PBEsol+D3(BJ) predicts that Sb_Se (site 1 of 2) in orthorhombic LGSe (1 out of 16) has a calculated widest gap near the Fermi level of 1.190 eV and a calculated gap between filled and empty levels of 0.482 eV. Experiment gives undoped LiGaSe2 (Pna21) a band gap of 3.3 eV (powder, diffuse reflectance). DFT (PBE) predicts that a (100) film of Mg3ZnO4 (about 8 Å thick, with Cu for the outermost Mg) has a work function of 5.21 eV.